Simulation summary

When Sn2Se3 in R-3m is calculated with r2SCAN+rVV10 (remark: without LO-TO splitting), the top zone-centre optical mode is 217 1/cm.
When monoclinic BaAgIBr2 in #12 is calculated with r²SCAN, the average electron effective mass is 0.35 mₑ.
We ran HSE06 on tetragonal ordered NaIn0.5Ga0.5Se2 in #121 and found that its formation enthalpy is -0.93 eV atom⁻¹.
We ran HSE06 on NaCu2PSe3S in Cm and found that its D_calc is 4.290 g/cc, its mean nearest-neighbour (NN) spacing is 2.270 Å, its lattice parameter along the a axis is 8.680 Å, its lattice parameter b is 8.494 Å, its unit-cell edge length c is 6.367 Å and its lattice parameter β (conventional cell) is 132.1 deg.
We ran PBEsol on rhombohedral ordered Ga0.75Al0.25P0.25As0.75 in #160 (at a pressure of 2 GPa) and found that its frequency of the lowest Γ-point optical mode (negative values denote imaginary frequencies) is 48.71 1/cm.
We ran HSE06 on trigonal MgZn2Se2Te in #156 and found that its D_calc is 4.640 g/cc, its mean nearest-neighbour (NN) spacing is 2.534 Å, its lattice parameter along the a axis is 4.184 Å, its unit-cell edge length c is 10.40 Å and its avg. NN distance at the Mg site (4 neighbors) is 2.666 Å.
We ran PBEsol on trigonal Sn6SiC in #156 (+0.75% biaxial strain parallel to (0001)) and found that its mean atomic volume is 28.1 Å³ per atom.
We ran r²SCAN on rhombohedral ordered In0.6Al0.4P0.4Sb0.6 in #160 and found that its lattice parameter along the a axis is 4.345 Å, its unit-cell edge length c is 53.14 Å, its D_calc is 4.734 g/cc, its mean nearest-neighbour (NN) spacing is 2.587 Å, its smallest first-neighbour distance of indium is 2.563 Å and its first-shell In bond distance (max.) is 2.838 Å.
When orthorhombic GaVO4 in #63 is calculated with DD-r2SCANH, the theoretical minimum vertical band gap is 5.820 eV.
When monoclinic Rb2HOBr in #11 is calculated with optPBE-vdW, the mean atomic volume is 26.9 Å³ per atom.
We ran r²SCAN on cubic RbTcF6 in #225 (biaxially strained by +3% in the (110) plane, cell otherwise fixed) and found that its mean nearest-neighbour (NN) spacing is 2.002 Å, its smallest first-neighbour distance of rubidium is 2.870 Å and its first-shell Rb bond distance (max.) is 2.941 Å.
When SiTe2 in Ibam (-1.5% biaxial strain in the (001) plane) is calculated with r2SCAN+D3(BJ), the frequency of the lowest Γ-point optical mode (negative values denote imaginary frequencies) is 48.92 1/cm.
When delafossite PdCoO2 in R-3m (+1.6% biaxial strain in the (10-10) plane) is calculated with r²SCAN, the lattice parameter along the a axis is 2.810 Å, the unit-cell edge length c is 18.04 Å, the D_calc is 7.860 g/cc, the mean nearest-neighbour (NN) spacing is 1.928 Å, the smallest first-neighbour distance of oxygen is 1.894 Å and the first-shell O bond distance (max.) is 2.030 Å. In the lab, unstrained PdCoO2 (delafossite 3R, R-3m) shows a = 2.831, c = 17.746 Å (hexagonal setting, powder X-ray diffraction).
When monoclinic MgCd2Cl6 in #12 is calculated with RS-DDH, the theoretical energy gap is 6.55 eV.
We ran PET-OMAD-S (machine-learned potential) on EuGe2-type BaSi2 (at a pressure of 0.5 GPa) and found that its C44 is 50.86 GPa, its polycrystalline Poisson's ratio ν (Hill average) is 0.237, its longitudinal wave velocity of the polycrystalline aggregate is 4.760 km s⁻¹, its speed of sound (shear waves, polycrystal) is 2.794 km s⁻¹ and its elastic-constant Debye temperature TD is 318.2 K. Experiment gives BaSi2 (Pnma) at ambient pressure a longitudinal speed of sound of 4.1 km/s (measured sound velocity) and a Debye temperature of 260 K.
We ran rVV10 on trigonal MoReS3Se in #156 and found that its mean atomic volume is 18.9 Å³ per atom.
We ran B3LYP on rhombohedral ordered Ba0.5Sr0.5Te in #160 and found that its theoretical minimum vertical band gap is 3.380 eV.
We ran WC on tetragonal Ag4OSe in #99 and found that its theoretical energy gap is 0.95 eV.
When rhombohedral Ge2Bi2Se5 in #160 is calculated with rVV10, the C44 is 7.78 GPa and the polycrystalline Poisson's ratio ν (Hill average) is 0.334.
When monoclinic MgYCuAsP in #8 is calculated with HSE06, the formation enthalpy is -1.04 eV atom⁻¹.
We ran PBEsol on K2LiOCl in P4/mmm and found that its compression modulus is 31 GPa.
We ran GFN1-xTB (tight binding) on orthorhombic B2NP in #31 (-0.75% uniaxial deformation along [010]) and found that its energy relative to the unstrained structure is 0.797 meV atom⁻¹ and its applied uniaxial stress (σ > 0 for tension) is -3.874 GPa.
We ran DD-PBE0 on Bi2O2Se in I4/mmm (+2.4% shear strain between [100] and [001]) and found that its theoretical energy gap is 0.81 eV.
When orthorhombic NaGaH4 in #63 is calculated with r²SCAN, the frequency of the lowest Γ-point optical mode (negative values denote imaginary frequencies) is 35.90 1/cm, the orientationally averaged electronic relative permittivity εr,∞ is 2.796 and the directionally averaged long-wavelength refractive index is 1.672.
We ran MACE-MPA-0 (machine-learned potential) on rhombohedral BeHgMg2Te4 in #160 and found that its compression modulus is 41 GPa.
When tetragonal TiTa2Si2 in #127 is calculated with r²SCAN, the theoretical energy gap is 0.00 eV.
We ran r²SCAN on SrAu2Sn2 in P21/m and found that its frequency of the lowest Γ-point optical mode (negative values denote imaginary frequencies) is 25.81 1/cm.
When tetragonal BaCuAlSi2 in #119 is calculated with r²SCAN, the mean atomic volume is 19.8 Å³ per atom.
When Bi2WO6 in Aea2 (-2.25% uniaxial strain along [010]) is calculated with PBEsol, the mean atomic volume is 13.6 Å³ per atom. In the lab, unstrained Bi2WO6 (Pca21) shows a volume of 13.53 Å³/atom (296 K, diffraction).
We ran PET-MAD-S 1.6 (machine-learned potential) on orthorhombic MgPbPAs in #24 and found that its frequency of the lowest Γ-point optical mode (negative values denote imaginary frequencies) is 54.57 1/cm.
We ran r²SCAN on tetragonal TiO2 in #82 (with the lattice vectors of GeO2) (remark: without LO-TO splitting) and found that its top zone-centre optical mode is 954 1/cm. In the lab, unstrained TiO2 (rutile, P42/mnm) shows a highest zone-centre phonon of 24.78 THz, or 826.6 cm⁻¹ (B2g mode, Raman scattering).
We ran r²SCAN on orthorhombic Y2AlSi2 in #71 (biaxially strained by +1% in the (001) plane, cell otherwise fixed) and found that its DOS within ~0.2 eV of EF is 0.462 states/eV per atom, its energy relative to the unstrained structure is 2.635 meV atom⁻¹ and its average in-plane normal stress (+ tensile, − compressive) is 2.028 GPa.